compound & symmetry & system & method & result & lab value \\
\hline
intermetallic Zr2Co & I4/mcm, No. 140 & - & r²SCAN & average volume per atom 18.4 Å3/atom & volume = 18.62 Å³/atom (diffraction) \\
YPdAs (yttrium palladium arsenide) & P-6m2, No. 187 & - & r²SCAN & basal-plane ρλ 27.07 10⁻¹⁶ Ω m²; product of resistivity and electron mean free path along the c direction 15.60 10⁻¹⁶ Ω m² & - \\
intermetallic Ti2Li & I4/mmm, No. 139 & in the unit cell of Ti2Ag & OFR2 & theoretical electronic band gap 0.00 eV & - \\
D022 WNi3 & - & - & vdW-DF2 & formation energy per atom -0.06 eV per atom & - \\